{"compound": "SrFCl", "space_group": "P63/mmc", "method": "revPBE", "remark": "without LO-TO splitting", "ω_max(Γ) [cm⁻¹]": 283}
{"compound": "RbGeBr2I", "space_group": "P4/mmm", "method": "PET-OMAD-S (machine-learned potential)", "formation energy [eV per atom]": -1.09}
{"compound": "magnesium zinc oxide (MgZnO2)", "space_group": "P3m1", "method": "WC", "calculated band gap Eg [eV]": 1.64, "measured": "Mg0.5Zn0.5O (alloy): band gap 4.5 eV (film, metastable solid solution)"}
{"compound": "InSn intermetallic", "space_group": "P63/mmc", "method": "GGA-PBE", "volume [A^3/atom]": 30.2}
{"compound": "Al5Co2MnPtNi", "space_group": "Pm", "system": "constrained to the Fe5Co2MnPtNi lattice", "method": "r²SCAN", "remark": "doubtful", "electronic DOS in a window of about ±0.2 eV centered on the Fermi energy [states/eV per atom]": 0.295, "spin polarization P close to the Fermi level [%]": -2.43, "highest spin moment of any atom [μ_B]": 1.691}
{"compound": "SnGeO4", "space_group": "I-4m2", "system": "+1.2% uniaxial strain along [001]", "method": "rigid-ion Morse (force field)", "lowest zone-center optical phonon frequency (negative if imaginary) [cm⁻¹]": 195.0}
{"compound": "HfVCN", "space_group": "R3m", "method": "DFT-LDA", "volume [A^3/atom]": 10.0}
{"compound": "aluminum indium nitride (AlIn5N6)", "space_group": "P31m", "method": "HSE06@PBE", "calculated Eg (direct) [eV]": 1.051}
{"compound": "zirconium tantalum germanide (ZrTaGe2)", "space_group": "Pmmm", "method": "GGA-PBE", "bulk elastic modulus [GPa]": 133}
{"compound": "manganese tin molybdenum oxide (Mn2SnMoO7)", "space_group": "Cm", "method": "DFT-LDA", "net magnetization [μB per atom]": 0.91}
{"compound": "In2AsSb", "space_group": "P3m1", "method": "PET-MAD-S 1.6 (machine-learned potential)", "formation energy [eV per atom]": -0.27}
{"compound": "hafnium molybdenum nitride (HfMoN2)", "space_group": "P3m1", "system": "biaxial ε∥ = -2.4%, (0001) plane", "method": "GGA-PBEsol", "volume [A^3/atom]": 10.3}
{"compound": "yttrium iron boride (YFe2B)", "space_group": "P6222", "method": "GGA-PBE", "highest spin moment of any atom [μ_B]": 1.790}
{"compound": "ScTaO4", "space_group": "Cmmm", "method": "GGA-PBE", "remark": "without LO-TO splitting", "ω_max(Γ) [cm⁻¹]": 792}
{"compound": "scandium niobium silicide (ScNbSi2)", "space_group": "Pmc21", "system": "biaxial ε∥ = -1%, (001) plane", "method": "DFT-LDA", "electronic DOS in a window of about ±0.2 eV centered on the Fermi energy [states/eV per atom]": 0.268}
{"compound": "zirconium titanium oxide (Zr3TiO8)", "space_group": "C222", "method": "SevenNet-l3i5 (machine-learned potential)", "formation energy [eV per atom]": -3.24}
{"compound": "LaB6", "space_group": "Pm-3m", "system": "+1.5% biaxial strain in the (001) plane", "method": "vdW-DF-cx", "electronic DOS in a window of about ±0.2 eV centered on the Fermi energy [states/eV per atom]": 0.133}
{"compound": "kesterite Cu2ZnSnSe4", "space_group": "I-4", "method": "PET-OMat-S (machine-learned potential)", "volume [A^3/atom]": 23.9, "measured": "Cu2ZnSnSe4 (I-42m): volume 22.93 Å³/atom (diffraction)"}
{"compound": "C14 HfFe2", "space_group": "P63/mmc", "system": "at a pressure of 10 GPa", "method": "GGA-PBE", "net magnetization [μB per atom]": 0.91, "measured": "HfFe2 (Fd-3m) at ambient pressure: saturation moment per atom 1.12 μB (4.2 K, saturation magnetization)"}
{"compound": "La2ScNb intermetallic", "space_group": "Pmm2", "method": "LAK", "remark": "doubtful: it includes the strain energy of another functional's geometry", "formation energy [eV per atom]": 0.59}
{"compound": "aluminum gallium nitride (AlGa2N3)", "space_group": "Cmc21", "system": "under uniaxial strain of +1.2% in the [010] direction", "method": "HSE06@PBE", "calculated band gap Eg [eV]": 3.94, "measured": "AlGa2N3 (alloy, P63mc): band gap 4.09 eV (film, photoluminescence peak)"}
{"compound": "hafnium zirconium titanium nitride (Hf2ZrTiN4)", "space_group": "Cmmm", "system": "at a pressure of 2 GPa", "method": "GGA-PBEsol", "calculated band gap Eg [eV]": 0.00}
{"compound": "Hf2ZrCN2", "space_group": "C2", "system": "C2-type ordering", "method": "GGA-PBEsol", "calculated band gap Eg [eV]": 0.00}
{"compound": "TiNbCu4 intermetallic", "space_group": "F-43m", "method": "GGA-PBEsol", "density ρ [g/cm3]": 8.252, "average nearest-neighbor distance [angstrom]": 2.549, "lattice parameter a [angstrom]": 6.825, "average distance from the Cu site to its 6 nearest neighbors [angstrom]": 2.413}
{"compound": "Ba", "space_group": "Im-3m", "method": "CHGNet 0.3.0 (machine-learned potential)", "volume [A^3/atom]": 63.7, "measured": "volume 63.44 Å³/atom (300 K, diffraction)"}
{"compound": "SrFeCO2", "space_group": "P4/mmm", "system": "under uniaxial strain of +1.5% in the [001] direction", "method": "GGA-PBE", "net magnetization [μB per atom]": 0.34}
{"compound": "potassium gadolinium iridium sulfide (KGdIr2S6)", "space_group": "P4/mmm", "method": "HSE", "calculated band gap Eg [eV]": 0.00}
{"compound": "NbMo3C2N2", "space_group": "P3m1", "method": "r²SCAN+D3(BJ)", "volume [A^3/atom]": 10.3}
{"compound": "barium gadolinium sulfide (BaGd2S4)", "space_group": "Pnma", "method": "PBE+U", "highest spin moment of any atom [μ_B]": 6.860}
{"compound": "CoFe intermetallic", "space_group": "P-6m2", "system": "applied [0001]–[11-20] shear of +6.75%", "method": "GGA-PBE", "remark": "not the ground state", "electronic DOS in a window of about ±0.2 eV centered on the Fermi energy [states/eV per atom]": 1.508, "spin polarization P close to the Fermi level [%]": -71.94, "highest spin moment of any atom [μ_B]": 2.454, "ΔE vs. the undeformed cell [meV atom⁻¹]": 2.094, "shear stress τ [GPa]": 0.318, "measured": "unstrained CoFe (Pm-3m): ordered moment 2.8 μB (for Fe, ordered alloy, approximate, neutron diffraction and magnetization)"}
{"compound": "V6NiSi", "space_group": "Pm-3", "method": "MACE-MPA-0 (machine-learned potential)", "remark": "without LO-TO splitting", "ω_max(Γ) [cm⁻¹]": 281}
{"compound": "Co3Pt2Pd2 intermetallic", "space_group": "I4/mmm", "method": "PET-OMat-S (machine-learned potential)", "Voigt–Reuss–Hill shear modulus [GPa]": 75.03, "VRH Young's modulus [GPa]": 199.1, "elastic constant C11 [GPa]": 333.9, "elastic constant C12 [GPa]": 101.6, "elastic constant C13 [GPa]": 156.4, "elastic constant C33 [GPa]": 237.0}